Crystal; Space group; Case; measured; Method; Remark; Result
Al3CuCo; I4mm, No. 107; -; -; PET-OMat-S (machine-learned potential); without LO-TO splitting; highest optical phonon frequency at Γ 319 cm⁻¹
Sn3HfS8; R-3m, No. 166; -; -; DFT-PBEsol; doubtful: it includes the strain energy of another functional's geometry; E_f -0.66 eV atom⁻¹
In2Ti3Zr3C2; Pmmm, No. 47; -; -; DFT (LDA); -; E_f -0.63 eV atom⁻¹
NbPbCaKO6; F-43m, No. 216; -; -; PBE0@PBE; -; calculated minimum direct band gap 4.297 eV
BN; P-6m2; -; BN (hexagonal (h-BN), P63/mmc): band gap = 5.8 eV (reflection); DFT-r2SCAN; -; calculated band gap 0.00 eV
dicesium trisulfide; Cmc21, No. 36; shear strain of +1.8% between the [010] and [001] directions; -; DFT-PBEsol; -; calculated band gap 1.29 eV
In3GaN4; P3m1, No. 156; -; -; PET-MAD-S 1.6+D3(BJ) (machine-learned potential); -; E_f -0.25 eV atom⁻¹
TiZrBa2O6; Amm2, No. 38; -; -; rigid-ion Morse (force field); doubtful; cell volume per atom 13.9 Å3/atom
Tm; P63/mmc; -; -; PET-OMat-S (machine-learned potential); without LO-TO splitting; highest optical phonon frequency at Γ 114 cm⁻¹
In4PAs3; I212121, No. 24; -; -; DFT (LDA); -; relative energy E_rel (reference: P-4m2 ordering) -1.030 meV atom⁻¹
TiSnBa2O6; P4mm, No. 99; initial structure: Pm; -; DFT-r2SCAN; -; total energy with respect to the P4mm structure 0.00 meV atom⁻¹
ZrTiSi2; Cmmm; -; -; DFT (LDA); -; E_f -0.60 eV atom⁻¹
In5P3Bi2; I-4m2, No. 119; -; -; DFT-PBEsol; -; lowest zone-center optical phonon frequency (negative if imaginary) 21.13 cm⁻¹
YInO3; R32; -; YInO3 (P63cm): volume = 13.86 Å³/atom (diffraction); DFT-PBEsol; -; cell volume per atom 13.6 Å3/atom
Ni2PtFe; P2/m, No. 10; -; -; DFT-PBEsol; -; cell volume per atom 12.0 Å3/atom
GaInO3; R-3, No. 148; (0001) biaxial strain, ε = -2%; -; DFT-PBE; -; "cell parameter a 5.192 Å; unit-cell edge length c 14.54 Å; calculated density 6.825 g/cm3; mean NN distance 1.990 Å; minimum first-shell coordination distance d_min of O 1.960 Å; maximum first-shell bond length around oxygen 2.297 Å"